DFT results

Calculations on SnAl2Sc2 in P4/mbm with PET-OMat-S (machine-learned potential) (remark: without LO-TO splitting) yield a maximum zone-center phonon frequency (no LO-TO splitting) of 373 cm-1.
With SevenNet-0 (machine-learned potential), we obtain for alpha-tin(II) oxide (remark: doubtful: it includes the strain energy of another functional's geometry) an energy per atom referenced to the Cmce structure of -112.2 meV atom⁻¹.
Calculations on ordered AlSe0.75S0.25 in P3m1 with PBE+D3(BJ) yield a bulk modulus B0 of 31 GPa.
Calculations on spinel zinc aluminum sulfide with vdW-DF-cx yield a calculated E_gap of 2.5 eV. In experiments on it, the band gap is 3.5 eV (single crystal, 300 K, optical absorption edge).
With PBEsol, we obtain for Pt2GeSi in Pmc21 (+2% biaxial strain in the (001) plane, other dimensions held) a N(E) within ~0.2 eV of EF of 0.278 states/eV per atom.
With SCAN, we obtain for Cr2OSe in P-4m2 (treated as non-magnetic) (remark: doubtful: it includes the strain energy of another functional's geometry) an E − E(FM start) of 1322 meV per Cr atom.
Calculations on ordered PbZr0.5Ti0.5O3 in Pmm2 (biaxial ε∥ = -1%, (010) plane) with PET-OMAD-S+D3(BJ) (machine-learned potential) yield a mean atomic volume of 13 Å^3/atom.
Calculations on Sn2CGe in P-4m2 with r2SCAN yield a wavenumber of the lowest-lying optical phonon at the Brillouin zone centre (negative if imaginary) of 77.89 cm-1.
With PBE, we obtain for Sc2LuLaO6 in P-3m1 a conduction-band effective mass of 0.97 m_e.
Calculations on ZrTi in Pm-3m (at 10 GPa) with EAM (force field) yield a mean atomic volume of 19 Å^3/atom.
Calculations on ordered PtGe0.125Si0.875 in Pm (biaxial ε∥ = +2.4%, (001) plane) with PBE yield a mean atomic volume of 16 Å^3/atom.
With PET-OMat-S (machine-learned potential), we obtain for FeTa2Hf in P4/mmm a mean atomic volume of 17 Å^3/atom.
With PET-OMat-S (machine-learned potential), we obtain for C7Sn in P3m1 a mean atomic volume of 8 Å^3/atom.
With PET-OMAD-S (machine-learned potential), we obtain for L12 LuAl3 in Pm-3m (remark: without LO-TO splitting) a maximum zone-center phonon frequency (no LO-TO splitting) of 256 cm-1.
Calculations on GeSc2Se2Te2 in Imm2 with PBEsol (remark: doubtful: the gap is so narrow that the bands may be inverted) yield a reciprocal of the direction-averaged inverse hole effective mass of 0.247 m_e.
Calculations on ordered Ga0.75Al0.25P0.5As0.5 in Pmm2 (+2% strain along the [001] axis, no transverse cell relaxation) with PET-OMat-S (machine-learned potential) yield a strain energy per atom of 3.013 meV atom⁻¹ and an axial stress under uniaxial loading (tensile positive) of 2.148 GPa.
Calculations on InAg2Au in P3m1 with PBE yield a formation energy per atom of 0.0 eV/atom.
With HSE06@PBE, we obtain for GeSi2N4 in P21/m (under uniaxial strain of -0.5% in the [001] direction) a calculated Eg^dir of 5.202 eV.
With PBE, we obtain for Ir2CoHfSi4 in Pm a N(E) within ~0.2 eV of EF of 0.362 states/eV per atom.
With vdW-DF-cx, we obtain for MgZn4S3Se2 in R3m (-0.8% biaxial strain in the (0001) plane) a mean atomic volume of 22 Å^3/atom.
Calculations on InGa3O6 in R3 (+3% biaxial strain in the (0001) plane) with LDA yield a length of lattice vector a of 5.243 Å, a lattice constant c of 13.22 Å, a density of 6.646 g/cm3, a mean nearest-neighbor separation of 1.970 Å, a shortest In–X distance (X in the first shell) of 2.103 Å and a d_max from In to its first coordination shell of 2.270 Å.
Calculations on ordered Hf0.5Zr0.5N in P4/mmm (biaxial ε∥ = -2%, (001) plane) with PBEsol yield a mean atomic volume of 11 Å^3/atom.
Calculations on AlGaO3 in Cm (under uniaxial strain of -1% in the [001] direction) with PBEsol yield a strain energy per atom of 0.823 meV atom⁻¹ and an axial stress under uniaxial loading (tensile positive) of -2.476 GPa.
With PBEsol, we obtain for CdGePSb in R3m a N(E) within ~0.2 eV of EF of 0.537 states/eV per atom and a mean carrier speed at the Fermi energy of 3.933 10⁵ m/s.